Calculated properties

PBEsol+D3(BJ) run on tetragonal Al2CuAgS4 in #121 finished: volume = 18.9 A^3/atom
DFT-PBEsol run on rhombohedral GaYSc6O12 in #148 finished: volume = 11.9 A^3/atom
WC run on SnGe in Pmma, at 6 GPa finished: volume = 26.7 A^3/atom
DFT-r2SCAN run on tetragonal Zr2TiMgC in #123 finished: volume = 18.0 A^3/atom
DFT-r2SCAN run on cubic nickel disilicide in #225, +0.75% biaxial strain in the (110) plane finished: volume = 13.1 A^3/atom [measured: unstrained NiSi2 (Fm-3m): volume = 13.17 Å³/atom (diffraction)]
DFT-HSE06 run on orthorhombic AuPtRhLu in #47 finished: volume = 16.9 A^3/atom
DFT-r2SCAN run on tetragonal lithium orthovanadate in #121 finished: volume = 10.5 A^3/atom [measured: Li3VO4 (Pmn21): volume = 10.65 Å³/atom (diffraction)]
DFT-r2SCAN run on rhombohedral PbCs2Se2O8 in #166 finished: volume = 18.0 A^3/atom
SevenNet-l3i5+D3(BJ) (machine-learned potential) run on Na6OS2 in P-3m1 finished: volume = 17.9 A^3/atom
HSE12s run on tetragonal CuIn2Co in #123 (remark: not the ground state; doubtful: it relaxed to a cell whose proportions differ from the given one's by over 8%) finished: volume = 17.8 A^3/atom
PET-OMat-S (machine-learned potential) run on orthorhombic NbTi2HfN4 in #25 finished: volume = 10.5 A^3/atom
PBEsol+D3(BJ) run on Mg2CdZn2Se5 in R3m, +0.5% biaxial strain in the (0001) plane finished: volume = 24.9 A^3/atom
DFT-r2SCAN run on SrCaF4 in R-3m finished: volume = 14.9 A^3/atom
DFT (LDA) run on tetragonal Al3Ga2P5 in #119 finished: volume = 20.0 A^3/atom
vdW-DF run on orthorhombic B3PAsSb in #44, at 6 GPa finished: volume = 14.6 A^3/atom
optB88-vdW run on cubic Mo4HfSc in #216 finished: volume = 18.1 A^3/atom